formula, space group, case, theory, remark, result, experimental value
Sr2V2O7, P-1, "neutral Sr interstitial, 44-atom cell, from the pure elements", DFT-PBEsol, -, ΔE_f -0.30 eV, -
CaGa2Pt2Sc (11-20) surface, P-3m1, film 8.7 angstroms in thickness, DFT-r2SCAN, -, surface energy 1.40 J/m², -
MoN3Ta2 (110) surface, Pmc21, film 8.2 angstroms in thickness, r²SCAN+SOC, doubtful: it includes the strain energy of another functional's geometry, surface energy 2.32 J/m², -
La2O5Te2Zr2 (101) surface, I4/mmm, film 12.2 angstroms in thickness, r²SCAN+D3(BJ)-ATM, -, E_vac − E_CBM 1.96 eV, -
O3PbSn, C2/m, -, vdW-DF2, -, calculated min. direct gap 2.340 eV, "O3PbSn (Fd-3m): band gap 2.8 eV (powder, UV-vis diffuse reflectance)"
BaO7Rh4S, R-3m, well-separated dopants, OFR2, doubtful: it includes the strain energy of another functional's geometry, pair interaction energy (negative = attractive) -0.050 eV, -
Br2ClCs3 (10-10) surface, P-3m1, film 8.7 angstroms in thickness, DFT-PBEsol, -, surface energy 0.25 J/m², -
Ba2O6SbSc, Fm-3m, "Bi_Sb center, substituted fraction x = 1/4", optB86b-vdW, doubtful: it includes the strain energy of another functional's geometry, energy of substitution 2.82 eV, -